NiAg4 (space group C2/m) was studied in EAM (force field), where its shear modulus (VRH average) equals 36.40 GPa, its Hill-averaged Young's modulus equals 98.87 GPa, its max. Γ phonon freq. (computed cell) equals 189.7 1/cm, its Poisson's ratio (Hill) equals 0.358, its isotropic aggregate V_P equals 4.035 km/s and its transverse acoustic velocity v_T in polycrystalline form equals 1.898 km/s.
Within PBEsol+U, TiSiO4 (space group F-43m) is found to have a volume of 21.2 Å^3/atom.
HfScN2 (space group P4/nmm) was studied in PET-MAD-S 1.6 (machine-learned potential), where its enthalpy of formation equals -2.12 eV atom⁻¹.
Ru4Ge3C (space group R3) (+1% uniaxial strain along [0001]) was studied in optB88-vdW, where its volume equals 14.2 Å^3/atom.
Na2TaNbO6 (space group R3) (under uniaxial strain of +1.5% in the [0001] direction) was studied in DFT (PBE), where its strain energy equals 1.409 meV atom⁻¹ and its uniaxial stress (tension positive) equals 2.437 GPa.
Within HSE06@PBE, Na5LiF6 (space group C2/m) (under uniaxial strain of -1% in the [100] direction) is found to have a calculated min. direct gap of 8.501 eV.
Within DFT-LDA, MnCl2 (space group C2/m) (-3.6% biaxial strain in the (001) plane) is found to have a maximum local spin moment of 4.423 Bohr magnetons.
Within DFT (PBEsol), PdCoNi6 (space group R-3m) (at 10 GPa) is found to have a volume of 10.6 Å^3/atom.
Within PET-OMat-S (machine-learned potential), MnCoAlSi (space group F-43m) (under uniaxial strain of +0.75% in the [111] direction) is found to have a lowest zone-center optical phonon frequency (negative if imaginary) of 234.8 1/cm.
eta-AuSn4 (space group Ccce) (+0.5% isotropic strain within the (001) plane) was studied in revTPSS, where its calculated energy band gap equals 0.00 eV.
RuAl2 (space group Fddd) (under uniaxial strain of +2% in the [100] direction) was studied in DFT (PBEsol), where its strain energy equals 4.967 meV atom⁻¹ and its uniaxial stress (tension positive) equals 5.910 GPa.
Sr3ZrTiRuO9 (space group P3m1) (under uniaxial strain of -2.4% in the [0001] direction) was studied in DFT (PBEsol) (remark: doubtful: the average over energy may be far from the value at the Fermi level itself, and can even change the other way), where its DOS within ~0.4 eV of E_F equals 0.208 states/eV per atom and its spin polarisation near the Fermi level equals -53.30 %.
Mg3ZnSeTe3 (space group R3m) was studied in PET-MAD-S 1.6 (machine-learned potential), where its lowest zone-center optical phonon frequency (negative if imaginary) equals 26.46 1/cm.
Within PBE+D3(BJ), ScTaCl8 (space group P2) is found to have a lowest zone-center optical phonon frequency (negative if imaginary) of 42.50 1/cm and a mean electronic dielectric constant ε_∞ of 3.527.
Within DFT (PBE), VO2 (space group I4_1/a) (at the lattice parameters of NbO2) is found to have an average nearest-neighbor distance of 1.811 Å and an average distance from the V site to its 6 nearest neighbors of 2.058 Å.
Ba2BiNbO6 (space group Amm2) (at 2.5 GPa) was studied in r2SCAN meta-GGA (remark: doubtful: the k-mesh, or the interpolation on it, may be too coarse), where its maximum first-shell O–neighbour separation r_max equals 2.236 Å and its ΔV/V_0 equals -3.614 %.
Na2GeO2 (space group P212121) was studied in r2SCAN meta-GGA (remark: doubtful: it includes the strain energy of another functional's geometry), where its enthalpy of formation equals -1.61 eV atom⁻¹.
Ga4P2AsSb (space group Amm2) (under uniaxial strain of +3% in the [100] direction) was studied in GFN1-xTB (tight binding), where its volume equals 24.6 Å^3/atom.
Within DFT (PBEsol), MgHgZnO3 (space group P3m1) is found to have a density ρ of 7.009 g/cm³, an average nearest-neighbor distance of 1.996 Å, an a of 3.301 Å, a unit cell dimension c of 8.493 Å and an average distance from the Hg site to its 4 nearest neighbors of 2.235 Å.
Within r2SCAN meta-GGA, Sn2SSe (space group Pmn2_1) (under uniaxial strain of +1% in the [001] direction) is found to have an effective mass of electrons of 0.21 m0.
Na2CuClBr2 (space group P3m1) was studied in PBE+D3(BJ), where its density ρ equals 3.856 g/cm³, its average nearest-neighbor distance equals 2.741 Å, its a equals 3.968 Å, its unit cell dimension c equals 9.626 Å and its average distance from the Na site to its 3 nearest neighbors equals 2.813 Å.
A nanosheet of TlGaS2 (+2% in-plane biaxial strain) was studied in DFT (PBEsol), where its strain energy equals 5.446 meV atom⁻¹ and its mean in-plane 2D stress (positive = tensile) equals 1.489 N/m.
V2Mo2Ge3Si5 (space group Amm2) was studied in AM05, where its volume equals 13.4 Å^3/atom.
Within r2SCAN meta-GGA, MgAl2N2F2 (space group F-43m) is found to have a hole effective mass (harmonic mean over directions) of 0.863 m0.
Within HSE03, MnS (space group Fm-3m) (remark: not the ground state) is found to have a maximum local spin moment of 4.359 Bohr magnetons. Measurements on it find an ordered moment of 4.54 μB (for Mn, at 4.2 K, by neutron diffraction).
c-BN (P = 4.5 GPa) was studied in r2SCAN meta-GGA (remark: without LO-TO splitting), where its highest optical phonon frequency at Γ equals 1058 1/cm. In the lab, BN (F-43m) at ambient pressure shows a highest zone-centre phonon of 1054 cm⁻¹.
Within r2SCAN meta-GGA, MnP-type PtGe (space group Pnma) (+0.8% biaxial strain in the (001) plane) is found to have a maximum first-shell Ge–neighbour separation r_max of 2.705 Å and a strain perpendicular to the (001) plane of -0.872 %.
InAl4P5 (space group R3m) (-3% uniaxial strain along [0001], other dimensions held) was studied in DFT (PBEsol), where its calculated energy band gap equals 0.99 eV.
Within DFT (PBEsol), B2 VRu (space group Pm-3m) (+2% isotropic strain within the (001) plane) is found to have a volume of 13.3 Å^3/atom. Experimentally, unstrained VRu (Pm-3m) has a volume of 13.37 Å³/atom (diffraction).
Within TPSS, Cd2LaTaN4 (space group I-4m2) (P = 12 GPa) is found to have a DOS within ~0.2 eV of E_F of 0.067 states/eV per atom.
cubic SrTiO3 (space group Pm-3m) (+0.5% biaxial strain in the (001) plane) was studied in DFT (PBE), where its lowest zone-center optical phonon frequency (negative if imaginary) equals -158.9 1/cm and its mean electronic dielectric constant ε_∞ equals 6.351. Experiment gives unstrained SrTiO3 (perovskite, Pm-3m) an electronic permittivity of 5.2.
CdInGaS4 (space group P222) (at the lattice parameters of CdInGaSe4) was studied in r2SCAN meta-GGA, where its calculated energy band gap equals 1.50 eV. Experimentally, unstrained CdInGaS4 (phase not stated) has a band gap of 2.58 eV (single crystal, 20 K, indirect, optical absorption edge).